{"compound": "InGa2Al2P5", "space_group": "Imm2", "method": "r2SCAN", "density [g/cm^3]": 3.611, "avg. NN distance rNN [Å]": 2.379, "length of lattice vector a [Å]": 3.919, "unit cell dimension b [Å]": 19.64, "lattice parameter c [Å]": 5.535, "mean bond length between the P site and its 4 nearest neighbours [Å]": 2.403}
{"compound": "Zr2Cu4ZnAl", "space_group": "P-3m1, #164", "system": "on the lattice of Zr2Ni4ZnAl", "method": "HSE06", "electronic density of states near the Fermi level (within about 0.2 eV) [states/eV per atom]": 0.356}
{"compound": "TiZr5N6", "space_group": "P4/mmm, #123", "method": "HSE06", "computed bandgap energy [eV]": 0.00}
{"compound": "Hf3ZrCN3", "space_group": "Pm-3m, #221", "system": "+0.8% biaxial strain in the (110) plane", "method": "PBEsol", "cell volume per atom [A^3/atom]": 11.8}
{"compound": "Na2CrOCl5", "space_group": "Cm", "method": "PBEsol", "net magnetic moment μ [μ_B/atom]": 0.11}
{"compound": "RhAgCu2", "space_group": "Pmm2, #25", "method": "HSE06", "computed bandgap energy [eV]": 0.00}
{"compound": "CaNiCuSi", "space_group": "P-6m2", "method": "PBEsol", "bulk modulus [GPa]": 81}
{"compound": "Mn2FeIn", "space_group": "P4/mmm, #123", "method": "HSE06", "remark": "doubtful", "cell volume per atom [A^3/atom]": 17.0}
{"compound": "ZnScSe2", "space_group": "R-3m", "method": "HSE06", "lowest Γ-point phonon frequency excluding acoustic modes (imaginary reported as negative) [cm⁻¹]": 66.38}
{"compound": "SiSSe", "space_group": "C2/m, #12", "system": "at 4 GPa", "method": "r2SCAN+D3(BJ)", "computed direct gap Eg,dir [eV]": 2.727}
{"compound": "AgInTe2", "space_group": "R3m", "lab value": "AgInTe2 (I-42d): bulk modulus = 34.01 GPa (powder)", "method": "PET-OMAD-S (machine-learned potential)", "bulk modulus [GPa]": 40}
{"compound": "NbVCu2Ge4", "space_group": "P4mm, #99", "method": "PBEsol", "bulk modulus [GPa]": 153}
{"compound": "Rh2Sb", "space_group": "Fm-3m, #225", "method": "PBEsol", "remark": "without LO-TO splitting", "maximum zone-center phonon frequency (no LO-TO splitting) [cm⁻¹]": 234}
{"compound": "TiNbSb", "space_group": "I4mm, #107", "method": "vdW-DF3-opt2", "formation energy from the elements [eV per atom]": -0.32}
{"compound": "hexagonal lanthanum sesquioxide", "lab value": "refractive index = 2.03 (at 589 nm, only one index listed)", "method": "HSE06+BSE", "remark": "doubtful", "binding energy of the lowest zero-momentum exciton [eV]": 0.490, "refractive index at 589 nm including excitonic effects": 2.210}
{"compound": "PtGe3Se4Te4", "space_group": "Cm, #8", "method": "rVV10", "density [g/cm^3]": 6.604, "avg. NN distance rNN [Å]": 2.672, "length of lattice vector a [Å]": 11.37, "unit cell dimension b [Å]": 7.940, "lattice parameter c [Å]": 8.798, "lattice angle β of the conventional cell [°]": 128.3}
{"compound": "BaAs2B2O7", "space_group": "R32, #155", "method": "r2SCAN", "remark": "doubtful", "c-axis phonon thermal conductivity κph at T = 300 K [W/(m·K)]": 0.879}
{"compound": "TiZr2Se3S3", "space_group": "P1, #1", "method": "HISS", "computed bandgap energy [eV]": 1.28}
{"compound": "Ge3Si2", "space_group": "R-3m", "system": "+4.5% biaxial strain in the (0001) plane", "method": "r2SCAN", "lowest Γ-point phonon frequency excluding acoustic modes (imaginary reported as negative) [cm⁻¹]": 55.35}
{"compound": "vanadium aluminium carbide", "space_group": "R-3m, #166", "lab value": "V2AlC (211 MAX phase, P63/mmc): Debye temperature = 681 K (calorimetric)", "method": "PET-OMAD-S (machine-learned potential)", "ΘD (elastic) [K]": 565.0}
{"compound": "SrAu3Ag2", "space_group": "P6/mmm, #191", "method": "SevenNet-0 (machine-learned potential)", "elastic stiffness constant C44 [GPa]": 17.76, "Poisson's ratio (Hill)": 0.379, "longitudinal wave velocity of the polycrystalline aggregate [km/s]": 2.982, "isotropic aggregate VS [km/s]": 1.318, "ΘD (elastic) [K]": 158.3}
{"compound": "K2CaMgAs2", "space_group": "P-4m2, #115", "method": "HSE06", "computed direct gap Eg,dir [eV]": 1.948, "Hill shear modulus [GPa]": 15.89, "Young's modulus (Voigt–Reuss–Hill average) [GPa]": 39.83, "elastic stiffness constant C11 [GPa]": 56.57, "elastic stiffness constant C12 [GPa]": 10.51, "elastic stiffness constant C13 [GPa]": 16.22}
{"compound": "LiScPtSi", "space_group": "F-43m, #216", "method": "PBEsol", "bulk modulus [GPa]": 135}
{"compound": "CaLi2Zn2", "space_group": "I4/mmm, #139", "system": "on the lattice of CaCu2Zn2", "method": "HSE06", "computed bandgap energy [eV]": 0.00}